{"compound": "HfTiN2", "space_group": "P3m1, No. 156", "system": "point defect Zr_Hf (site 2 of 3), 1 out of 12", "method": "rSCAN", "density of states within about 0.4 eV of the Fermi level [states/eV per atom]": 0.357}
{"compound": "AgCl", "space_group": "P63mc", "system": "(10-10) surface, 10.9 Å film", "experiment": "AgCl (Fm-3m): electron affinity = 3 eV", "method": "RPBE+D3", "electron affinity [eV]": 4.71}
{"compound": "W2MoTe3SSe2", "system": "2D slab", "method": "r²SCAN", "hole mass (harmonic mean over directions) [m_e]": 0.504, "energy of mixing from W2MoS4Se2 and W2MoTe4Se2 as such sheets [meV/atom]": 18.28}
{"compound": "Pb2SnS2Se", "space_group": "Cm, No. 8", "method": "PBE", "energy of formation [eV/atom]": -0.50}
{"compound": "MgZn3O4", "space_group": "P3m1, No. 156", "method": "LDA", "volume [Å³/atom]": 11.5}
{"compound": "SrCaTi2O6", "space_group": "Fm-3m, No. 225", "method": "MACE-MPA-0+D3(BJ) (machine-learned potential)", "remark": "doubtful: the cell and its end members may not have kept one structure", "energy of mixing from SrTiO3 and CaTiO3 in the Pm-3m structure [meV/atom]": 1.370}
{"compound": "PdNi4", "space_group": "C2/m, No. 12", "method": "PBEsol", "shortest distance between two atoms [Å]": 2.422}
{"compound": "RuAg2", "space_group": "Fm-3m, No. 225", "method": "LDA", "density of states at the Fermi level [states/eV per atom]": 0.549, "mean Fermi velocity [10⁵ m/s]": 2.579, "spin polarisation near the Fermi level [%]": -50.65, "largest spin moment on one atom [μB]": 1.514}
{"compound": "Ta3Nb3C2N", "space_group": "P3, No. 143", "system": "point defect S_C (site 2 of 2), dopant: S, 25%", "method": "optB88-vdW", "density of states within about 0.4 eV of the Fermi level [states/eV per atom]": 0.371}
{"compound": "Sc2InGaN4", "space_group": "R-3m, No. 166", "system": "point defect V_N× (next to 3 Ga and 3 Sc), 32-atom supercell, referenced to the pure elements", "method": "LDA", "remark": "doubtful: it includes the strain energy of another functional's geometry", "defect formation energy [eV]": 3.70}
{"compound": "(001) PdSeS surface", "space_group": "P21/c, No. 14", "system": "t_film = 5.8 Å", "method": "PBEsol", "surface energy [J/m2]": 0.41}
{"compound": "K", "space_group": "Im-3m", "system": "(001) surface, 10.4 Å film", "method": "WC", "remark": "doubtful: the k-mesh, or the interpolation on it, may be too coarse", "density of states within about 0.2 eV of the Fermi level [states/eV per atom]": 1.075}
{"compound": "chalcopyrite magnesium silicon nitride", "system": "point defect V_Mg×, 32 atoms/cell", "experiment": "undoped MgSiN2 (wurtzite-type superstructure, orthorhombic, Pna21): band gap = 5.6 eV (powder, X-ray absorption and emission spectroscopy)", "method": "r²SCAN", "calculated widest gap near the Fermi level [eV]": 2.677, "calculated gap between filled and empty levels [eV]": 0.591}
{"compound": "cadmium tin diarsenide (CdSnAs2)", "space_group": "R-3m, No. 166", "system": "(11-20) face, t_film = 6.0 Å", "method": "PBEsol", "density of states within about 0.2 eV of the Fermi level [states/eV per atom]": 0.751}
{"compound": "MgZn4O5", "space_group": "R3m", "system": "neutral Zn vacancy (site 2 of 4), 30-atom cell, from the pure elements", "method": "PBEsol", "defect formation energy [eV]": 5.55}
{"compound": "CrFeB2", "space_group": "Pmc21, No. 26", "method": "PBEsol", "lattice constant a [Å]": 2.911, "lattice constant b [Å]": 4.078, "lattice constant c [Å]": 5.436, "density [g/cm³]": 6.663, "mean distance to the nearest neighbour [Å]": 1.953, "shortest distance between two atoms [Å]": 1.775}
{"compound": "La2AgCuSb4", "space_group": "P-4m2, No. 115", "method": "PBE+D3", "density of states within about 0.4 eV of the Fermi level [states/eV per atom]": 0.276}
{"compound": "(11-20) Si2CGe surface", "space_group": "P3m1, No. 156", "system": "t_film = 3.4 Å", "method": "PBE", "density of states within about 0.2 eV of the Fermi level [states/eV per atom]": 0.123}
{"compound": "Be4Si3GeAs4P4", "space_group": "Cm, No. 8", "method": "SevenNet-0 (machine-learned potential)", "bulk modulus [GPa]": 69}
{"compound": "CsNa3O2", "space_group": "C2/m", "method": "PBEsol", "remark": "doubtful", "hole mass (harmonic mean over directions) [m_e]": 4.227}
{"compound": "WMoO6", "space_group": "Pmc21", "system": "sheet, 2 layers", "method": "RPBE", "remark": "doubtful", "electron affinity [eV]": 7.90}
{"compound": "chalcopyrite CuInS2", "space_group": "I-42d", "system": "(110) surface, 5.9 Å film", "method": "PBE", "surface energy [J/m2]": 0.39}
{"compound": "Zn2SSe", "space_group": "Pmn21, No. 31", "system": "point defect Br_S, 1 out of 8", "method": "PBEsol", "lattice constant a [Å]": 3.928, "lattice constant b [Å]": 6.777, "lattice constant c [Å]": 6.440, "mean distance from the doped site to its 4 nearest neighbours [Å]": 2.654, "change in volume per atom [%]": 3.364}
{"compound": "ZrGeO4", "space_group": "I-4m2", "system": "(100) surface, 5.7 Å film", "method": "PBEsol", "electron affinity [eV]": 3.75}
{"compound": "Sn5C4Ge", "space_group": "R3m", "system": "(11-20) surface, 7.5 Å film", "method": "PBEsol", "ionization energy [eV]": 4.58}
{"compound": "VS2", "space_group": "P-3m1", "system": "sheet, 2 layers", "method": "PBE+D3(BJ)", "mean distance to the nearest neighbour [Å]": 2.332, "height between the outermost atoms [Å]": 8.582, "mean spacing of the layers [Å]": 5.624}
{"compound": "rhombohedral SbI3", "space_group": "R-3", "method": "GLLB-SC", "hole mass (harmonic mean over directions) [m_e]": 1.456}
{"compound": "LiAg2Ge", "space_group": "Fm-3m, No. 225", "method": "MACE-MPA-0 (machine-learned potential)", "energy of formation [eV/atom]": -0.16}
{"compound": "W3MoSe6Te2", "space_group": "Pmm2, No. 25", "system": "point defect Sb_Te, 1 out of 4", "method": "PBE", "remark": "doubtful: the moment doesn't fit the electron count, so bands are partly filled on this k-mesh", "net spin moment of the cell [μB]": 0.631, "largest spin moment on one atom [μB]": 0.111}
{"compound": "(001) LaMnSi2 surface", "space_group": "Cmcm, No. 63", "system": "t_film = 8.1 Å", "method": "RPBE", "remark": "doubtful: it includes the strain energy of another functional's geometry", "surface energy [J/m2]": 1.25}
{"compound": "columbium carbide (NbC)", "space_group": "P63/mmc, No. 194", "system": "(0001) face, t_film = 6.7 Å", "method": "PBE", "density of states within about 0.2 eV of the Fermi level [states/eV per atom]": 0.325}
{"compound": "(100) Cd2SSe surface", "space_group": "P4/nmm, No. 129", "system": "t_film = 10.0 Å", "method": "PBEsol", "calculated band gap [eV]": 0.00}